First-principles data

Q: What does PBE+D3(BJ) give for ice VIII (H2O) [I41/amd]?
A: The length of lattice vector a is 4.700 Å, the c-axis length is 6.766 Å, the theoretical density is 1.601 g/cm³, the mean NN distance is 0.991 Å, the shortest center-to-vertex distance in the H coordination polyhedron is 0.991 Å and the longest H–X distance (X = first-shell neighbor) is 0.991 Å.
In experiments on it, a = 4.8, c = 6.99 Å (ice VIII, 110 K, metastable at atmospheric pressure) and the density is 1.5 g/cm³ (ice VIII, 110 K).

Task: estimate the GGA-PBE result for the chromium iron carbide Cr<sub>6</sub>Fe<sub>11</sub>C<sub>5</sub> [C2/m].
Answer: volume per atom 9 Å3/atom

Task: estimate the GGA-PBE result for LuScTa2O8 [P2] (remark: doubtful: it includes the strain energy of another functional's geometry).
Answer: formation enthalpy -3.2 eV/atom

Q: What does PET-OMat-S (machine-learned potential) give for the neodymium nickel oxide Nd<sub>2</sub>NiO<sub>4</sub> [I4/mmm] (+2% biaxial strain in the (110) plane)?
A: The volume per atom is 14 Å3/atom.
In the lab, unstrained Nd2NiO4 (I4/mmm) shows a volume of 12.96 Å³/atom (diffraction).

Task: estimate the HSE06 result for the lutetium gallium aluminum oxide Lu<sub>2</sub>GaAlO<sub>6</sub> [R3].
Answer: calculated min. direct gap 6.140 eV

Q: What does PET-OMat-S (machine-learned potential) give for GeSi<sub>3</sub>O<sub>8</sub> [C2]?
A: The volume per atom is 15 Å3/atom.

Q: What does SevenNet-0 (machine-learned potential) give for ZnCd2WN4 [Pc] (-1.5% biaxial strain in the (001) plane)?
A: The ΔE vs. the undeformed cell is 2.522 meV/atom and the average in-plane stress (tensile positive) is -1.815 GPa.

Q: What does GGA-PBE give for intermetallic Pt<sub>5</sub>NiSn<sub>5</sub> [P2<sub>1</sub>/m]?
A: The volume per atom is 20 Å3/atom.

Task: estimate the MACE-MPA-0 (machine-learned potential) result for zinc sulfide [P6<sub>3</sub>mc] (started as P63mc (form 1)).
Answer: formation enthalpy -0.8 eV/atom
Experiment gives ZnS (F-43m) a formation enthalpy of -205.98 kJ/mol, or -1.0674 eV/atom (298 K, more stable of two crystalline forms).

Task: estimate the PBE0 result for ferroelectric sodium nitrite.
Answer: calculated band gap 5.1 eV
In the lab, it shows an optical gap of 3.22 eV (77 K, optical absorption onset).

Q: What does GGA-PBEsol give for intermetallic CoPtNi<sub>2</sub>Al<sub>4</sub> [I4/mmm] (-0.5% biaxial strain in the (001) plane)?
A: The magnetic moment is 0.1 μB/atom.

Task: estimate the PBE+D3(BJ) result for P-gold(I) bromide (remark: without LO-TO splitting).
Answer: highest Γ-point phonon frequency 240 cm-1

Task: estimate the LDA result for the gallium aluminum antimonide GaAlSb<sub>2</sub> [Cm].
Answer: volume per atom 28 Å3/atom

Q: What does rev-vdW-DF2 give for ZnSnO3 [R3m] (-1.2% biaxial strain in the (0001) plane)?
A: The volume per atom is 12 Å3/atom.

Q: What does GGA-PBEsol give for the hafnium titanium nitride Hf<sub>2</sub>TiN<sub>3</sub> [P-3m1] (-4.5% biaxial strain in the (0001) plane)?
A: The length of lattice vector a is 2.988 Å, the c-axis length is 7.892 Å, the theoretical density is 12.16 g/cm³, the mean NN distance is 2.154 Å, the shortest center-to-vertex distance in the Hf coordination polyhedron is 2.196 Å and the longest Hf–X distance (X = first-shell neighbor) is 2.205 Å.

Task: estimate the PBE+D3 result for the indium gallium sulfide InGa<sub>3</sub>S<sub>4</sub> [P3m1].
Answer: directional harmonic mean hole mass ⟨1/m<sub>h</sub>*⟩⁻¹ 0.395 mₑ

Q: What does LDA give for indium monotelluride [R3m]?
A: The calculated min. direct gap is 0.187 eV.
Experimentally, InTe (I4/mcm) has a band gap of 0.22 eV (polycrystal, optical absorption).

Task: estimate the PET-MAD-S 1.6 (machine-learned potential) result for Al4P3As [Pmm2].
Answer: B<sub>0</sub> 76 GPa

Q: What does GFN1-xTB (tight binding) give for Ge4Sn [I-4m2]?
A: The volume per atom is 26 Å3/atom.

Q: What does HSE06@PBE give for KBH<sub>8</sub>O<sub>7</sub> [P-1]?
A: The calculated band gap is 6.3 eV.

Q: What does GGA-PBE give for the tin germanide SnGe<sub>7</sub> [Cm]?
A: The electronic density of states near the Fermi level (within about 0.2 eV) is 0.042 states/eV per atom.

Task: estimate the GGA-PBE result for β-MnO2 [P42/mnm] (-0.5% biaxial strain in the (100) plane).
Answer: volume per atom 9 Å3/atom
Measurements on unstrained MnO2 (P42/mnm) find a volume of 9.25 Å³/atom (diffraction).

Q: What does r²SCAN give for the potassium palladium hydride K<sub>2</sub>PdH<sub>4</sub> [I4/mmm]?
A: The volume per atom is 18 Å3/atom.

Task: estimate the PET-MAD-S 1.6 (machine-learned potential) result for Sc2AgTiN4 [P-6m2].
Answer: softest optical mode frequency at q = 0 (negative if unstable) 93.39 cm-1